1. La6SbAs5 [C2/m]: DFT (r2SCAN) (remark: doubtful: it includes the strain energy of another functional's geometry) formation energy from the elements -1.78 eV atom⁻¹
2. ZnInPSe [R3m]: PET-MAD-S 1.6 (machine-learned potential) V/N 24.4 Å3/atom
3. ZnNbF6 [R-3], (11-20) surface, 10.5 Å film: r2SCAN+rVV10 surface formation energy 0.69 J m-2
4. Sr2IrAuC [P4/mmm]: vdW-DF-cx density of electronic states g(E) within roughly 0.4 eV on either side of the Fermi level 0.346 states/eV per atom
5. Ba2PoMnO6 [Fm-3m], neutral Mn-on-Po antisite, 40-atom cell: hybrid DFT (HSE06) (remark: not the ground state; doubtful: the moment doesn't fit the electron count, so bands are partly filled on this k-mesh) theoretical HOMO-LUMO energy gap ΔEHL 0.000 eV, net magnetic moment of the simulation cell (spin only) 16.25 μ_B, highest spin magnetic moment among all atomic sites 3.616 μ_B
6. Zr6C3N [C2]: DFT (r2SCAN) V/N 15.5 Å3/atom
7. In3Ga5P2Sb6 [Pmm2], S_P defect (next to 2 Ga and 2 In), 1 of 4 replaced: DFT (PBEsol) energy of substitution -0.23 eV
8. MgScPd4Ga2 [R-3m], V_Sc^{0} defect, supercell of 32 atoms: DFT (r2SCAN) density of electronic states g(E) within roughly 0.4 eV on either side of the Fermi level 0.446 states/eV per atom
9. (100) K2MnI5 surface [I4mm], 8.3 Å thick: DFT (r2SCAN) surface formation energy 0.08 J m-2
10. (100) Ca3Ag2 surface [P4/mbm], 12.0 Å thick: vdW-DF-cx density of electronic states g(E) within roughly 0.2 eV on either side of the Fermi level 0.670 states/eV per atom
11. (100) Mg2Zn2Al surface [P4/mbm], 9.9 Å thick: hybrid DFT (HSE06) WF 3.54 eV
12. Nb5Si4 [P63/mcm], Pb_Si defect (8-fold site), 1 of 16 replaced: hybrid DFT (HSE06) density of electronic states g(E) within roughly 0.4 eV on either side of the Fermi level 0.455 states/eV per atom
13. (11-20) Co2AgCu surface [R-3m], 5.2 Å thick: DFT (r2SCAN) density of electronic states g(E) within roughly 0.2 eV on either side of the Fermi level 0.593 states/eV per atom, DOS spin polarization near EF -39.15 %, highest spin magnetic moment among all atomic sites 2.105 μ_B
14. Ti2NbIn [Fm-3m], (110) surface, 6.9 Å film: DFT-LDA WF 4.16 eV
15. MgZr6Bi2 [P31m], Mg_Zr^{0} defect (12-fold site), supercell of 27 atoms: DFT-LDA density of electronic states g(E) within roughly 0.4 eV on either side of the Fermi level 0.885 states/eV per atom
16. Hf4Co7Ge6 [Im-3m], Sb_Co defect (6-fold site), 1 of 14 replaced: DFT (r2SCAN) density of electronic states g(E) within roughly 0.4 eV on either side of the Fermi level 0.679 states/eV per atom
17. (110) Ti2NbSn surface [Ama2], 8.5 Å thick: DFT (r2SCAN) surface formation energy 1.79 J m-2
18. RaPdO2 [Cmcm]: DFT (r2SCAN) formation energy from the elements -1.72 eV atom⁻¹
19. LiLa2FeO6 [R-3], Cd_Li defect, 1 of 4 replaced: DFT (r2SCAN) (remark: not the ground state) lattice parameter a 5.526 Å, unit cell dimension c 13.22 Å, mean dopant–neighbour distance over the 6 closest atoms 2.172 Å, atomic volume change ΔΩ/Ω0 3.959 %
20. chalcopyrite-type zinc silicon diphosphide, Mg_Zn defect, 1 of 8 replaced: hybrid DFT (HSE06) (remark: doubtful) theoretical maximum gap around the Fermi energy 2.004 eV; vs expt.: ZnSiP2 (chalcopyrite, I-42d): band gap 2.1 eV (earlier experiments on single crystals)
21. RuCoAl2 [Pmm2], C_i^{0} defect, supercell of 24 atoms: DFT (r2SCAN) density of electronic states g(E) within roughly 0.4 eV on either side of the Fermi level 0.373 states/eV per atom
22. Ti3WAl2C2 [P3m1], W_Al^{0} defect (next to 6 Al and 6 Ti), supercell of 32 atoms: mBEEF density of electronic states g(E) within roughly 0.4 eV on either side of the Fermi level 0.464 states/eV per atom
23. Sn3GeS3Se5 [P3m1], Cr_Sn defect (site 2 of 3), 1 of 12 replaced: r2SCAN+rVV10 net magnetic moment of the simulation cell (spin only) 2.043 μ_B, highest spin magnetic moment among all atomic sites 2.891 μ_B
24. Ba4Ni [Fdd2], V_Ba^{0} defect (14-fold site), supercell of 30 atoms: r2SCAN+rVV10 density of electronic states g(E) within roughly 0.4 eV on either side of the Fermi level 0.982 states/eV per atom